Simulation summary

Crystal	Symmetry	System	Functional	Remark	Result	measured
Mg₂LaZnP₃ (magnesium lanthanum zinc phosphide)	P6₃/mmc	Sb_{P} (3-fold site), sublattice concentration 1/18	HSE06	-	calculated largest Eg near the Fermi energy 1.061 eV; calculated energy gap between occupied and unoccupied states 1.061 eV	-
CsAgTeS₃	P2₁/c	-	M11	-	calculated largest Eg near the Fermi energy 7.602 eV; calculated energy gap between occupied and unoccupied states 7.602 eV	CsAgTeS3 (β-KAgTeS3 type): band gap = 2.4 eV
scheelite-type ZrSiO₄	-	Sb_{Zr}, sublattice concentration 1/4	LMBJ	-	calculated largest Eg near the Fermi energy 2.106 eV; calculated energy gap between occupied and unoccupied states 0.170 eV	undoped ZrSiO4 (I41/amd): band gap = 7.1 eV (estimate from synchrotron-excited luminescence spectra)
Ca₃MgO₄ (calcium magnesium oxide)	Pmmm	V_{O}⁰ (site 3 of 3), 32-atom host supercell	HSE06	-	calculated largest Eg near the Fermi energy 2.935 eV; calculated energy gap between occupied and unoccupied states 2.341 eV	-
TiMnO4	I-4m2	Fe substituting for Mn, 1 in 5	r2SCAN	-	calculated largest Eg near the Fermi energy 0.358 eV; calculated energy gap between occupied and unoccupied states 0.358 eV	-
MgGa₂Te₄ (magnesium gallium telluride)	I4̄	-	HSE06	-	calculated largest Eg near the Fermi energy 2.220 eV; calculated energy gap between occupied and unoccupied states 2.220 eV	-
Ba₃Sb₂P	P6̄2m	-	LC-ωPBE	-	calculated largest Eg near the Fermi energy 5.196 eV; calculated energy gap between occupied and unoccupied states 5.196 eV	-
Cd6SSeTe4	Cm	neutral Cd vacancy (site 2 of 6), 24-atom cell	HSE06	-	calculated largest Eg near the Fermi energy 1.279 eV; calculated energy gap between occupied and unoccupied states 0.000 eV	-
Cd₂Zn₂SSe₃	Amm2	V_{Zn}⁰ (next to 4 Se), 32-atom host supercell	LDA	doubtful: the moment doesn't fit the electron count, so bands are partly filled on this k-mesh	calculated largest Eg near the Fermi energy 0.783 eV; calculated energy gap between occupied and unoccupied states 0.000 eV	-
ordered WS₁.₅Te₀.₅	-	Se_{S} (site 2 of 3) in a sheet, doped with 16.7% selenium	HSE06	-	calculated largest Eg near the Fermi energy 2.090 eV; calculated energy gap between occupied and unoccupied states 2.090 eV	-
ordered In₀.₁₂₅Al₀.₈₇₅N	Cm	V_{Al}⁰ (site 2 of 5), 32-atom host supercell	HSE06	doubtful	calculated largest Eg near the Fermi energy 1.440 eV	-
Na₂Li₂SrP₂ (sodium lithium strontium phosphide)	R3̄m	Na_{Li}⁰, 49-atom host supercell	PBEsol	-	calculated largest Eg near the Fermi energy 1.048 eV; calculated energy gap between occupied and unoccupied states 1.048 eV	-